PBE+D3(BJ) run on InSbTe₃ (R3m, rhombohedral), two-dimensional structure, 1-layer slab (remark: doubtful) finished: valence band maximum below the vacuum level = 4.80 eV
PET-OMat-S (machine-learned potential) run on IrPd (P4/mmm, tetragonal) finished: bulk modulus = 250 GPa
PBEsol run on Zn₆WTeN₈ (Pm, monoclinic) finished: average distance between W and its 4 nearest neighbours = 1.880 Å, average distance between Te and its 4 nearest neighbours = 1.957 Å
rev-vdW-DF2 run on α-PbO (P4/nmm), sheet, 3 layers finished: mean nearest-neighbor separation = 2.339 Å, thickness d from the bottommost to the topmost atom = 12.72 Å, average interlayer spacing = 5.159 Å
PBE+D3 run on alpha-CdSO4 (Pmn21) (remark: doubtful: it includes the strain energy of another functional's geometry) finished: E_f = -1.44 eV/atom [measured: formation enthalpy -933.4 kJ/mol (single crystal, 298 K)]
HSE06@PBE run on rutile-type SiO₂(110) surface, 12.0 Å thick finished: calculated energy gap = 5.91 eV [measured: bulk SiO2 (P42/mnm): optical gap 8.75 eV (single crystal, 290 K, optical absorption threshold)]
PBEsol run on LaLuO₃ (P2₁/m, monoclinic) (remark: doubtful) finished: hole effective mass (harmonic mean over directions) = 4.866 m₀
r²SCAN run on B2 TiRu (Pm-3m), W substituting for Ti, 12.5% W (remark: doubtful) finished: density of states within about 0.4 eV of the Fermi energy = 0.468 states/eV per atom
PBEsol run on TiGe₂(010) surface (Immm, orthorhombic), 3.5 Å thick finished: E_vac − EF = 4.79 eV
PBEsol run on TiTaAl₆ (P4/mmm, tetragonal), neutral N interstitial (Nᵢ), 32-atom simulation cell finished: density of states within about 0.4 eV of the Fermi energy = 0.292 states/eV per atom
MACE-MPA-0 (machine-learned potential) run on YInAl₆O₁₂ (P1, triclinic) finished: bulk modulus = 156 GPa
r²SCAN run on Zr₂NbMoC₄(010) surface (C2/m, monoclinic), 8.0 Å thick (remark: doubtful: it includes the strain energy of another functional's geometry) finished: surface formation energy = 2.99 J/m2
HSE06@PBE run on Zn₃S₂Se (P3m1, trigonal) finished: calculated largest gap near EF = 2.502 eV, calculated occupied-unoccupied gap = 2.502 eV
r²SCAN run on BaZnSbF (P4/nmm, tetragonal), In at the Zn position (InZn), substituted fraction x = 1/8 finished: unit cell dimension a = 4.540 Å, c-axis length = 9.510 Å, mean dopant–neighbour distance over the 4 closest atoms = 2.858 Å, per-atom volume change ΔV/V0 = 1.556 %
SevenNet-0 (machine-learned potential) run on alpha-Ge finished: Voigt–Reuss–Hill shear modulus = 11.48 GPa, Young's modulus (Voigt–Reuss–Hill average) = 31.64 GPa, C11 = 60.98 GPa, C12 = 34.28 GPa, C44 = 10.38 GPa, Hill-averaged Poisson ratio = 0.378 [measured: shear modulus 52 GPa (300 K, sqrt(C44(C11-C12)/2) from single-crystal constants), Young's modulus 129 GPa, C11 129.8 GPa (single crystal, 298 K), C12 48 GPa (diamond), C44 68 GPa (diamond, 300 K), Poisson's ratio 0.26 (296 K)]
LDA run on vacancy-ordered double perovskite Rb₂SnBr₆ (Fm3̄m, cubic) finished: calculated min. direct gap = 1.088 eV